Crystal	Symmetry	Theory	Result	observed
tetragonal BaAl2Ge2	I4/mmm, tetragonal	r2SCAN meta-GGA	V/N 23.8 Å³/atom	volume = 23.56 Å³/atom (diffraction)
orthorhombic BaCaAuZn	Amm2, orthorhombic	r2SCAN meta-GGA	Ba-site Vzz 3.83 ×10²¹ V/m²; ηQ(Ba) 0.88; Ba quadrupolar coupling constant CQ (absolute value) 21.9 MHz; maximum barium nuclear quadrupole resonance (NQR) frequency 12.3 MHz; Ca-site Vzz 1.96 ×10²¹ V/m²; ηQ(Ca) 0.60	-
monoclinic Ca3CeMn4O12	Pm, monoclinic	r²SCAN+U	nearest-neighbour bond length d(Mn–O) 1.91 angstrom; nearest-neighbour bond length d(Ce–O) 2.28 angstrom; nearest-neighbour bond length d(Ca–O) 2.31 angstrom	-
rhombohedral AgAu8Zn6	R-3, rhombohedral	r2SCAN meta-GGA	mean Ag Bader volume 17.2 Å^3; mean Au Bader volume 21.4 Å^3; mean Zn Bader volume 11.8 Å^3	-
TiPd6Au2	C2/m	r2SCAN meta-GGA	nearest-neighbour bond length d(Ti–Pd) 2.69 angstrom; nearest-neighbour bond length d(Pd–Au) 2.73 angstrom; Pd–Pd nearest-neighbor distance 2.73 angstrom	-
La2RhCu3	Pmm2	r2SCAN meta-GGA	interband contribution to ε2 at 0.5 eV 70; interband contribution to ε2 at 0.75 eV 46; interband contribution to ε2 at 1 eV 33; interband contribution to ε2 at 1.25 eV 27; interband contribution to ε2 at 1.5 eV 22; interband contribution to ε2 at 2 eV 21	-
Cs2Rb2RhO4	C2/m	r2SCAN meta-GGA	band gap pressure coefficient -28.5 meV/GPa; calculated ∂Eg/∂(ln V) 0.82 eV; calculated hydrostatic deformation potential of the lowest direct gap (dE/d ln V) 0.82 eV; volume dependence of the magnetic moment, ∂ln m/∂ln V 0.08; K 28.7 GPa	-
GaS2BrO8	C2/m	r2SCAN meta-GGA	me* (DOS) 2.6 m₀; CB effective density of states at 300 K 1.1e+20 cm^-3; splitting between the lowest and second-lowest conduction bands 2.13 eV; hole eff. mass 3.4 m₀; m*_DOS,h 6.1 m₀; effective density of states at the valence band edge at 300 K 3.8e+20 cm^-3	-